GeH3Cl (space group Cmc21)
functional: TASK
remark: doubtful
hole mass (harmonic mean over directions): 1.782 m_e

MoSeTe (space group Cm, No. 8), -1.5% biaxial strain in the (100) plane, other dimensions held
functional: rev-vdW-DF2
remark: doubtful
hole mass (harmonic mean over directions): 0.892 m_e

Cu$_3$K$_2$RbP$_2$ (space group R-3m, No. 166), +2.25% uniaxial strain along [11-20], other dimensions held
functional: GGA-PBEsol
hole mass (harmonic mean over directions): 0.783 m_e
energy relative to the unstrained cell: 1.690 meV/atom
uniaxial stress, positive in tension: 1.018 GPa

phenanthrene (C$_{14}$H$_{10}$), at 1 GPa
functional: r2SCAN+rVV10
hole mass (harmonic mean over directions): 1.892 m_e

FeCaSrN$_2$ (space group C2/m, No. 12), -2.25% uniaxial strain along [100], other dimensions held
functional: r2SCAN meta-GGA
hole mass (harmonic mean over directions): 1.965 m_e
largest spin moment on one atom: 2.801 μB
energy relative to the unstrained cell: 2.515 meV/atom
uniaxial stress, positive in tension: -1.864 GPa

C4H4TlI3N2 (space group P-1)
functional: rVV10
remark: doubtful
hole mass (harmonic mean over directions): 3.143 m_e

ordered Ga$_{0.375}$Al$_{0.625}$P$_{0.125}$As$_{0.875}$ (space group R3m, No. 160)
functional: PBEsol+D3
hole mass (harmonic mean over directions): 0.217 m_e

Sc$_2$S$_2$Se (space group R3m, No. 160)
functional: v2-sregTM
hole mass (harmonic mean over directions): 0.922 m_e

C$_{10}$H$_{18}$Br$_2$N$_4$S$_2$Sn (space group P-1, No. 2), -2.4% uniaxial strain along [010]
functional: rVV10
remark: doubtful: the cells may differ in a second way, such as a distortion that only some of them made, so their differences needn't come from the stated change
hole mass (harmonic mean over directions): 4.218 m_e
energy relative to the unstrained cell: -0.093 meV/atom

CsGaTe2 (space group Ama2), +2.25% shear strain between [100] and [001]
functional: HLE17
remark: doubtful
hole mass (harmonic mean over directions): 1.323 m_e

C$_4$H$_{10}$Se (space group P1, No. 1)
functional: rVV10
hole mass (harmonic mean over directions): 4.905 m_e

GaCaAsO (space group P6$_3$mc, No. 186), +0.75% shear strain between [0001] and [1-100]
functional: r2SCAN+D4
hole mass (harmonic mean over directions): 0.237 m_e
energy relative to the unstrained cell: 0.127 meV/atom
shear stress: 0.262 GPa

AsNO (space group Cc, No. 9), on the lattice of PNO
functional: WC
hole mass (harmonic mean over directions): 1.558 m_e

carbon diselenide (space group Pnma, No. 62)
functional: MGGAC
hole mass (harmonic mean over directions): 1.715 m_e

Zn2Cd2SeTe3 (space group Amm2)
functional: BLYP
hole mass (harmonic mean over directions): 0.136 m_e

ordered AlGaS$_{2.5}$Se$_{0.5}$ (space group C2, No. 5), -1.5% biaxial strain in the (001) plane
functional: GGA-PBEsol
hole mass (harmonic mean over directions): 0.598 m_e
energy relative to the unstrained cell: 5.376 meV/atom
mean in-plane stress, positive in tension: -3.130 GPa

Zn3SSeTe (space group Imm2), -3% uniaxial strain along [010]
functional: vdW-DF
remark: doubtful
hole mass (harmonic mean over directions): 0.272 m_e

Sr3Ca5Ni2S12 (space group R32), -0.8% biaxial strain in the (11-20) plane
functional: GGA-PBEsol
remark: doubtful: the gap is so narrow that the bands may be inverted
hole mass (harmonic mean over directions): 0.675 m_e

aluminum selenide (space group I4$_1$md, No. 109)
functional: BLYP
hole mass (harmonic mean over directions): 0.612 m_e

Y4S3O4 (space group Amm2), at 1.5 GPa
functional: SCAN
hole mass (harmonic mean over directions): 0.907 m_e

cesium uranyl chloride (space group C2/m, No. 12)
functional: LDA+U
remark: doubtful
hole mass (harmonic mean over directions): 3.980 m_e

BiLa$_6$SbO$_6$ (space group Cm, No. 8)
functional: r2SCAN meta-GGA
remark: doubtful
hole mass (harmonic mean over directions): 0.351 m_e

Rb$_2$KCs$_3$O$_6$ (space group Imm2, No. 44)
functional: N12
hole mass (harmonic mean over directions): 2.432 m_e

SnNiLuLi (space group F-43m, No. 216)
functional: r2SCAN meta-GGA
hole mass (harmonic mean over directions): 0.260 m_e

C$_{15}$H$_{15}$N$_3$O$_2$ (space group P-1, No. 2)
functional: PBEsol+D3(BJ)
hole mass (harmonic mean over directions): 3.047 m_e

C$_{27}$H$_{22}$N$_2$O (space group P-1, No. 2), at 2 GPa
functional: rVV10
hole mass (harmonic mean over directions): 2.152 m_e

SrB$_2$S$_4$ (space group R-3, No. 148)
functional: r2SCAN meta-GGA
hole mass (harmonic mean over directions): 1.938 m_e

C10H14N4O3 (space group P-1), at 2 GPa
functional: PBEsol+D3(BJ)
remark: doubtful
hole mass (harmonic mean over directions): 6.644 m_e

lanthanum stannate pyrochlore
functional: WC
hole mass (harmonic mean over directions): 1.064 m_e

boron monosulfide (space group Fmm2, No. 42)
functional: r2SCAN+rVV10
hole mass (harmonic mean over directions): 0.654 m_e
median energy of the optical transitions: 7.446 eV
observed: BS (R-3m): hole mass = 0.93 m_e (in the basal plane, 295 K, micro-ARPES)

K2TeI6 (space group I4/m)
functional: HSE06 hybrid DFT
remark: doubtful
hole mass (harmonic mean over directions): 1.049 m_e

Sr$_2$TeI$_2$ (space group R-3m, No. 166)
functional: BEEF-vdW
hole mass (harmonic mean over directions): 0.783 m_e
shear modulus (Hill average): 6.72 GPa
Young's modulus (Hill average): 17.14 GPa
elastic constant C11: 31.36 GPa
elastic constant C12: 8.28 GPa